Computed values

Crystal	Space group	Case	Theory	Result	expt.
orthorhombic Cs2MoS4	Pnma, no. 62	-	HSE06	theoretical bandgap 2.59 eV	-
monoclinic Al2SeS2	Cc, no. 9	-	HSE06	theoretical bandgap 3.18 eV	-
antifluorite Mg2Si	-	-	r²SCAN+rVV10	V/N 21.1 Å³ per atom	volume 21.22 Å³/atom (diffraction)
orthorhombic ordered Sr0.9375Ca0.0625Sc2O4	Fmm2, no. 42	-	HSE06	theoretical Eg (with SOC) 4.46 eV	-
monoclinic Zn3TeSe2	Cc, no. 9	-	HSE06	theoretical minimum vertical gap between the valence and conduction bands 2.28 eV; theoretical Eg (with SOC) 2.09 eV	-
monoclinic BaMg11Al	C2/m, no. 12	(11-1) surface plane	r²SCAN	surface energy σ 0.72 J/m^2	-
monoclinic Pd3Bi2S2	C2/m, no. 12	-	r²SCAN+rVV10	volumetric mass density 9.14 g/cm3; decomposition energy (negative if stable) 13 meV per atom; E_coh 3.90 eV/atom; density of states at the Fermi level 0.29 per eV per atom	-
orthorhombic ZrNi5Zn7	Imm2, no. 44	(001) surface plane	r²SCAN	oxygen adsorption energy calculated with the r²SCAN functional -1.23 eV; carbon adsorption energy calculated with the r²SCAN functional 1.90 eV; r2SCAN adsorption energy of C relative to that of O 3.13 eV	-
Cu2SiTeS2	Cmc21	-	HSE06	theoretical bandgap 1.76 eV	-
rhombohedral Zr2PtAl3	R-3m, no. 166	(01-12) surface plane	r²SCAN	electron work function 3.91 eV	-
cubic Laves phase ScFe2	-	(211) surface plane	r²SCAN	surface energy σ 2.10 J/m^2	-
Sn7MoO16	C2	-	r²SCANh	theoretical bandgap 1.22 eV	-
CuCd2GaSe4	I-4	-	r²SCAN+rVV10	theoretical bandgap 0.51 eV	-
Mg3ZnN	Pm-3m	-	r²SCAN	net magnetization 0.00 μ_B/atom	-
FeSi-type PtAl	-	(210) surface plane	r²SCAN	electron work function 4.58 eV	-
monoclinic Ag8Sn3	P21/m, no. 11	-	r²SCAN	heat of formation 0.03 eV/atom	-